First-principles data

L12 PdAu₃ by PET-OMAD-S (machine-learned potential) → V/N 16.3 Å3/atom
HfZr3O8 (I-42m) by PET-OMAD-S (machine-learned potential) → V/N 11.0 Å3/atom
NbOBrI (C2, monoclinic) by MACE-MPA-0+D3(BJ) (machine-learned potential) → V/N 25.8 Å3/atom
orthorhombic CrI₂ by DFT-LDA (remark: doubtful) → V/N 29.6 Å3/atom [measured: volume 33.43 Å³/atom (diffraction)]
In₅GaAsSb₅ (Cm, monoclinic) by PBE+D3 → V/N 33.7 Å3/atom
GeSi2N4 (P21/m) by DFT (PBEsol) → V/N 11.2 Å3/atom
Ni₃In₂Sb₂ (C2/m, monoclinic) by DFT (PBEsol) → V/N 17.7 Å3/atom
Ge₂BiSbTe₅ (Cm, monoclinic) by DFT (PBE) → V/N 33.4 Å3/atom